DFT results

| Formula | Space group | System | Method | Remark | Result | measured |
|---|---|---|---|---|---|---|
| CsTl2NbTe4 | I-42m | - | PBEsol+DMFT | - | maximum PM-phase persistent d-shell moment 0.000 Bohr magnetons; largest instantaneous d-electron local moment 1.725 Bohr magnetons | - |
| SrMgZrPt2 | I-4m2 | - | r2SCAN | - | formation energy -0.88 eV per atom | - |
| CsPN2 | Fd-3m | - | PBEsol | - | bulk modulus K 174 GPa | - |
| CuAu-type CuInS2 | - | - | vdW-DF2 | - | bulk modulus K 51 GPa | CuInS2 (I-42d): bulk modulus = 75 GPa |
| TiNbGeC | P-3m1 | - | PET-OMat-S (machine-learned potential) | - | lowest zone-center optical phonon frequency (negative if imaginary) 102.3 cm⁻¹ | - |
| AlAs | P4_2/mnm | - | r2SCAN+D3(BJ) | - | calculated VBM–CBM gap 1.79 eV | AlAs (F-43m): band gap = 2.17 eV (300 K, indirect) |
| BiTe2 | C2/m | - | rVV10 | - | average volume per atom 36.4 Å³/atom | - |
| VFe4AlSi2 | R-3m | under biaxial strain of -2.25% in the (10-10) plane | PBEsol | - | E(ε) − E(0) 18.68 meV atom⁻¹; average in-plane stress (σxx + σyy)/2 (tensile > 0) -12.98 GPa | - |
| ordered Sn0.5Ge0.5N | I-42d | lattice parameters set to ZnGeN2 values | HSE06 | - | mean density of states in a window of roughly ±0.2 eV centred on EF 0.216 states/eV per atom | - |
| Ca2FeO2F2 | I4/mmm | - | PBEsol | doubtful | lowest zone-center optical phonon frequency (negative if imaginary) 148.1 cm⁻¹ | - |
| Cs4SiGeS6 | Cm | at 2 GPa | PET-MAD-S 1.6+D3(BJ) (machine-learned potential) | - | lowest zone-center optical phonon frequency (negative if imaginary) 23.18 cm⁻¹ | - |
| TiMo7 | P4/mmm | under biaxial strain of -1% in the (001) plane | EAM (force field) | - | lowest zone-center optical phonon frequency (negative if imaginary) 154.9 cm⁻¹ | - |